DFT results

Within rev-vdW-DF2, hexagonal BP in P-6m2 ((0001)-plane biaxial strain: +1%) is found to have an energy relative to the unstrained cell of 4.905 meV/atom and a mean in-plane stress, positive in tension of 4.889 GPa.

cubic TiZr2Al in Fm-3m was studied in rSCAN (remark: not the ground state), where its net magnetic moment equals 0.61 μB/atom.

Within GGA-PBE, zinc blende HgSe is found to have a shear modulus (Hill average) of 13.59 GPa, a Young's modulus (Hill average) of 36.77 GPa, an elastic constant C11 of 51.43 GPa, an elastic constant C12 of 36.99 GPa, an elastic constant C44 of 20.71 GPa and a Poisson's ratio (Hill average) of 0.353. Experiment gives it a shear modulus of 14.8 GPa (isotropic average of measured elastic constants), a C11 of 69 GPa (0 K, 10 MHz ultrasonic pulse-echo), a C12 of 51 GPa (single crystal), a C44 of 22 GPa (at 300 K, by pulse-echo sound-velocity measurements) and a Poisson's ratio of 0.361 (isotropic average of measured elastic constants).

Within LDA, zinc blende InSb (ε_[111] = +1.6%, uniaxial) is found to have a volume of 34.3 Å³/atom. Measurements on unstrained InSb (F-43m) find a volume of 33.85 Å³/atom (diffraction).

hexagonal VN in P63/mmc ((0001)-plane biaxial strain: -3%) was studied in LDA, where its density of states within about 0.2 eV of the Fermi level equals 0.315 states/eV per atom, its mean Fermi velocity equals 3.409 10⁵ m/s, its energy relative to the unstrained cell equals 34.84 meV/atom and its mean in-plane stress, positive in tension equals -24.66 GPa.

trigonal InGaP2 in P3m1 was studied in CHGNet 0.3.0 (machine-learned potential), where its volume equals 23.1 Å³/atom.

Within GGA-PBEsol, orthorhombic PbPd3S4 in Pmmm (remark: doubtful: it includes the strain energy of another functional's geometry) is found to have a formation energy of -0.30 eV/atom.

Within GGA-PBE, orthorhombic GaNbO4 in Cmmm is found to have a lattice constant a of 6.547 Å, a lattice constant b of 6.800 Å, a lattice constant c of 3.038 Å, a density of 5.564 g/cm³, a mean distance to the nearest neighbour of 1.992 Å and a shortest distance from O to its first shell of neighbours of 1.987 Å.

Within LAK, trigonal AlSc2N3 in P-3m1 (remark: without LO-TO splitting) is found to have a highest zone-center phonon frequency of 722 cm-1.

Within B3LYP, rhombohedral ScSbSe2Te in R3m is found to have a theoretical band gap of 1.15 eV.

TiS in P63/mmc was studied in LDA, where its lowest optical phonon at the zone centre (negative if imaginary) equals 263.5 cm⁻¹.

Within SevenNet-l3i5 (machine-learned potential), ZrSiS4 in Cmmm (remark: without LO-TO splitting) is found to have a highest zone-center phonon frequency of 435 cm-1.

Nb2AsP in Imm2 was studied in GGA-PBE, where its volume equals 16.9 Å³/atom.

NaCrF3 in Cmcm was studied in PET-OMat-S (machine-learned potential) (remark: without LO-TO splitting), where its highest zone-center phonon frequency equals 491 cm-1.

Within revTPSS, orthorhombic TiTaMoAl9 in Fmm2 is found to have a density of states within about 0.4 eV of the Fermi level of 0.243 states/eV per atom.

Within PET-OMat-S (machine-learned potential), orthorhombic PbCdSSe in Pmm2 is found to have a bulk modulus of 29 GPa.

Within GGA-PBE, rhombohedral Mg2TiGeO6 in R3 is found to have a theoretical band gap of 3.25 eV.

Within GGA-PBE, Zn2SO in Cm (+3% shear strain between [001] and [100]) is found to have a mean electron effective mass of 0.17 m_e.

Ti2NbVSi4 in Pmmm was studied in GGA-PBE, where its bulk modulus equals 148 GPa.

orthorhombic LiAuTe in Fddd was studied in r²SCAN, where its hole mass (harmonic mean over directions) equals 0.570 m_e.

Within PET-OMat-S (machine-learned potential), T2-MgAl2C2 is found to have a formation energy of -0.11 eV/atom.

Within PET-OMat-S (machine-learned potential), zinc blende GaSb in F-43m (ε_[001] = +1.6%, uniaxial) (remark: without LO-TO splitting) is found to have a highest zone-center phonon frequency of 209 cm-1. Measurements on GaSb (F-43m) find a highest zone-centre phonon of 226 cm⁻¹ (by Raman scattering, on a bulk sample).

trigonal LaY in P3m1 (strained +2.25% in shear between [1-100] and [11-20]) was studied in MACE-MPA-0 (machine-learned potential), where its energy relative to the unstrained cell equals 1.060 meV/atom and its shear stress equals 0.431 GPa.

Within GGA-PBEsol, rhombohedral GeSiC2 in R3m ((11-20)-plane biaxial strain: -0.5%) is found to have a strain normal to the (11-20) plane of 0.172 %.

Ag3AsS3 in R3c (-1.5% uniaxial strain along [0001]) was studied in GGA-PBEsol, where its volume equals 20.4 Å³/atom. In the lab, unstrained Ag3AsS3 (R3c) shows a volume of 21.03 Å³/atom (300 K, diffraction).

Ge3S2Se in P-3m1 was studied in GGA-PBEsol, where its lowest optical phonon at the zone centre (negative if imaginary) equals -81.72 cm⁻¹.

CdO in F-43m (+1.5% biaxial strain in the (001) plane, other dimensions held) was studied in LDA, where its lowest optical phonon at the zone centre (negative if imaginary) equals 327.6 cm⁻¹.

Within GGA-PBEsol, an isolated sheet of W2SeTe3 (remark: doubtful) is found to have an ionization energy of 4.49 eV.

Within HSE, orthorhombic Si2ZrO6 in Immm is found to have a theoretical smallest direct gap of 3.673 eV.

CuPt-ordered In2PAs in R3m was studied in GGA-PBEsol, where its lattice constant a equals 4.223 Å, its lattice constant c equals 20.69 Å, its density equals 5.231 g/cm³, its mean distance to the nearest neighbour equals 2.566 Å, its shortest distance from In to its first shell of neighbours equals 2.544 Å and its longest distance from In to its first shell of neighbours equals 2.627 Å.

Zn2SSe in P3m1 (-1.2% biaxial strain in the (0001) plane) was studied in AM05, where its theoretical band gap equals 1.49 eV.

rhombohedral Bi2Sb2Se3Te3 in R3m (ε_[11-20] = -1%, uniaxial) was studied in PET-OMAD-S+D3(BJ) (machine-learned potential), where its volume equals 28.0 Å³/atom.